First-principles data

rev-vdW-DF2 gives RuO4 (space group C2/c) (-0.8% uniaxial strain along [001]) a computed energy band gap of 2.3 eV.
HSE06@PBE predicts that orthorhombic GeSi$_{2}$ (space group Imm2) (under biaxial strain of -0.8% in the (001) plane) has a computed energy band gap of 1.0 eV.
DFT (PBEsol) predicts that FeCo2NiB4 (space group Amm2) (+2.4% uniaxial strain along [001], other dimensions held) has a computed energy band gap of 0.0 eV.
MS2 predicts that CsKAgInCl6 (space group P4/nmm) has a computed energy band gap of 1.2 eV.
DFT (PBE) gives GaAlO3 (space group Cm) (+1.2% shear strain between [001] and [010]) a computed energy band gap of 2.9 eV. In experiments on GaAlO3 (alloy, R-3c), the band gap is 6.45 eV (film, XPS energy-loss onset).
DFT (PBEsol) gives rhombohedral Ag$_{4}$PbP$_{10}$ (silver lead phosphide) (space group R3m) (lattice parameters set to Cu$_{4}$PbP$_{10}$ values) a computed energy band gap of 0.0 eV.
GW (G0W0 from PBE) gives trigonal WMoSeTe$_{3}$ (space group P3m1) (under an applied pressure of 1 GPa) (remark: doubtful) a computed energy band gap of 0.9 eV.
r2SCAN+rVV10 gives monoclinic Ge$_{3}$S$_{2}$Se$_{2}$Te$_{2}$ (space group C2/m) a computed energy band gap of 0.0 eV.
HSE06@PBE gives orthorhombic MgInAlO$_{4}$ (magnesium indium aluminum oxide) (space group Imma) a computed energy band gap of 4.3 eV.
hybrid DFT (HSE06) predicts that BaCuSF (space group P4/nmm) has a computed energy band gap of 2.7 eV. As measured, BaCuSF (P4/nmm) has a band gap of 3.2 eV (optical measurement).
DFT (PBEsol) gives rhombohedral Bi$_{2}$MnFeO$_{6}$ (bismuth manganese iron oxide) (space group R3) (under biaxial strain of +1% in the (0001) plane) a computed energy band gap of 0.0 eV.
DFT (LDA) predicts that ZrO2 (space group P42/nmc) (-3.6% biaxial strain in the (001) plane) has a computed energy band gap of 4.1 eV. In experiments on unstrained ZrO2 (tetragonal, P42/nmc), the band gap is 5.8 eV.